{"compound": "SnPbGe2Si8", "space_group": "P1", "system": "+1.2% biaxial strain in the (010) plane", "method": "DFT (PBEsol)", "remark": "doubtful: the gap is so narrow that the bands may be crossed or inverted", "calculated smallest valence-to-conduction band gap at the same k-point [eV]": 0.385}
{"compound": "TiMoC", "space_group": "P31m", "method": "DFT (PBEsol)", "E_form [eV per atom]": -0.56}
{"compound": "ordered K0.5Na0.5CN", "space_group": "C2/c", "method": "DFT-LDA", "remark": "doubtful: it relaxed to a cell whose proportions differ from the given one's by over 8%", "hole conductivity effective mass (directional harmonic mean) [m_0]": 3.193}
{"compound": "ordered BeSe0.25Te0.75", "space_group": "P-4m2", "system": "at 6 GPa", "method": "DFT-LDA", "remark": "without LO-TO splitting", "highest phonon wavenumber at q = 0 (without LO–TO splitting) [cm-1]": 615}
{"compound": "Ba2OsBiO6", "space_group": "R-3", "system": "at 3 GPa", "method": "SevenNet-l3i5+D3(BJ) (machine-learned potential)", "remark": "not the ground state; without LO-TO splitting", "highest phonon wavenumber at q = 0 (without LO–TO splitting) [cm-1]": 724}
{"compound": "NiAu2In", "space_group": "P4/mmm", "system": "on the lattice of PdAu2In", "method": "DFT (r2SCAN)", "mean NN distance [Å]": 2.885, "average Ni-site bond length (12 nearest neighbors) [Å]": 2.912}
{"compound": "Ca3Cd2Cu2As4", "space_group": "P-3m1", "system": "-2.25% biaxial strain in the (11-20) plane", "method": "PET-MAD-S 1.6+D3(BJ) (machine-learned potential)", "average volume per atom [Å³/atom]": 20.5}
{"compound": "Bi3S3O2", "space_group": "I4/mmm", "system": "+1.6% biaxial strain in the (001) plane", "experiment": "unstrained Bi3S3O2 (I4/mmm): a = 3.967, c = 41.285 Å (diffraction)", "method": "r2SCAN+D3(BJ)", "unit cell dimension a [Å]": 3.996, "c lattice constant [Å]": 41.94, "density ρ [g/cm3]": 7.490, "mean NN distance [Å]": 2.413, "distance from bismuth to the closest atom in its first coordination shell [Å]": 2.350, "distance from Bi to its farthest first-shell neighbor [Å]": 2.843}
{"compound": "Mg2SiO4 (dimagnesium silicate)", "space_group": "P-3m1", "system": "+0.5% biaxial strain in the (0001) plane", "method": "DFT (r2SCAN)", "strain along the (0001) plane normal [%]": -0.181}
{"compound": "ordered Hf0.5Zr0.5O2", "space_group": "P-4m2", "system": "+1.5% shear strain between [001] and [110]", "method": "DFT (PBEsol)", "remark": "without LO-TO splitting", "highest phonon wavenumber at q = 0 (without LO–TO splitting) [cm-1]": 656}
{"compound": "K6B2SbAsP2", "space_group": "P1", "method": "r2SCANh", "calculated bandgap [eV]": 2.28}
{"compound": "Au5Ni", "space_group": "P4/mmm", "method": "hybrid DFT (HSE06)", "electronic density of states near the Fermi level (within about 0.2 eV) [states/eV per atom]": 0.276}
{"compound": "SrCaAuSb", "space_group": "F-43m", "method": "DFT (PBEsol)", "remark": "without LO-TO splitting", "highest phonon wavenumber at q = 0 (without LO–TO splitting) [cm-1]": 153}
{"compound": "YNbSe4", "space_group": "C2/c", "system": "+2% biaxial strain in the (010) plane, other dimensions held", "method": "TASK", "calculated bandgap [eV]": 0.52}
{"compound": "In4NP2As", "space_group": "P-4m2", "method": "CAM-B3LYP", "calculated smallest valence-to-conduction band gap at the same k-point [eV]": 2.825}
{"compound": "HfRu2P2", "space_group": "I4/mmm", "method": "MACE-MPA-0 (machine-learned potential)", "polycrystalline shear modulus in the Voigt-Reuss-Hill approximation [GPa]": 45.99, "aggregate Young's modulus Y (VRH) [GPa]": 129.0, "elastic constant C11 [GPa]": 339.5, "elastic constant C12 [GPa]": 138.5, "elastic constant C13 [GPa]": 173.1, "elastic constant C33 [GPa]": 336.2}